| compound | symmetry | case | method | remark | result | experimental value |
|---|---|---|---|---|---|---|
| Ti3MoSi3Ge | Pmm2 | +2.4% (100) biaxial strain, out-of-plane dimension fixed | PBEsol | - | calculated band gap 0.00 eV | - |
| MoSbI | P-6m2 | at a pressure of 1.5 GPa | rev-vdW-DF2 | - | calculated band gap 0.00 eV | - |
| Ba2LaCu3O7 | Pmmm | uniaxial strain ∥ [001]: +3%, transverse dimensions constant | PBEsol | doubtful | density of states within about 0.4 eV of the Fermi level 0.342 states/eV per atom; uniaxial stress, positive in tension 4.705 GPa | - |
| BaPbZrSnO6 | P4mm | at a pressure of 5 GPa | r2SCAN | doubtful | hole mass (harmonic mean over directions) 1.720 m_e | - |
| HfW2NbO8 | P2/m | - | AM05 | - | density of states within about 0.4 eV of the Fermi level 0.443 states/eV per atom | - |
| GaScO3 | R-3 | under uniaxial strain of -0.75% in the [11-20] direction | PBEsol | - | energy relative to the unstrained cell 0.436 meV/atom; uniaxial stress, positive in tension -1.569 GPa | - |
| Cs2Pt3S2Se2 | Fmm2 | under uniaxial strain of +1.5% in the [100] direction | PBEsol | doubtful | mean electron effective mass 0.97 electron masses | - |
| TaNbAsP | Imm2 | - | LDA | - | volume 16.1 Å³ per atom | - |
| CaMg2Mn2O7 | Cmc21 | - | PBE+U | - | formation energy -2.52 eV per atom | - |
| L12 Au3Li | - | - | PET-OMat-S (machine-learned potential) | - | volume 16.7 Å³ per atom | volume = 15.68 Å³/atom (diffraction) |
| Co5ZnO8 | F-43m | - | r2SCAN | - | largest spin moment on one atom 2.570 μB | - |
| Hf3SnO8 | P-43m | - | MS2 | - | calculated band gap 4.31 eV | - |
| HfZrTi2Si8 | Amm2 | - | r2SCAN | - | volume 15.3 Å³ per atom | - |
| SrN2 | I4/mmm | - | rev-vdW-DF2 | without LO-TO splitting | highest zone-center phonon frequency 1496 cm⁻¹ | - |
| Sn4C3Ge | P3m1 | -3.6% biaxial strain in the (11-20) plane | r2SCAN | - | density of states within about 0.2 eV of the Fermi level 0.149 states/eV per atom | - |
| SrCaTi2O6 | I-42m | +1.5% shear strain between [100] and [001] | PBEsol | - | mean distance to the nearest neighbour 2.020 Å; shortest distance from Ca to its first shell of neighbours 2.424 Å; longest distance from Ca to its first shell of neighbours 2.968 Å | - |